BaSI (C2/m, monoclinic); r2SCAN+rVV10; volume 35.7 Å³ per atom
TiMoN2 (P-6m2, hexagonal); r2SCAN meta-GGA; volume 9.7 Å³ per atom
Ni2Si (Pnma, orthorhombic); r2SCAN meta-GGA; energy of formation -0.53 eV per atom [lab value: formation enthalpy = -0.493 eV/atom (orthorhombic, 298 K)]
Cs2KMg2F7 (I4/mmm); diffusion Monte Carlo on cohesion (with LDA's fixed nodes, against r2SCAN); correction by diffusion Monte Carlo to the cohesive energy 0.02 eV per atom
(11-20)-oriented Ca3Si4 surface (P6_3/m, hexagonal); r2SCAN meta-GGA; surface energy 0.93 J/m²
Cd2V2O7 (C2/m); r2SCAN meta-GGA; volume 14.1 Å³ per atom [lab value: Cd2V2O7 (P-1): volume = 12.79 Å³/atom (296 K, diffraction)]
BaMgSbF (P4/nmm, tetragonal); G0W0 from r2SCAN, before the exciton; calculated band gap by G0W0, before the exciton 2.26 eV
(010)-oriented BaIr2In3 surface (Cmcm, orthorhombic); r2SCAN+rVV10; work function 3.33 eV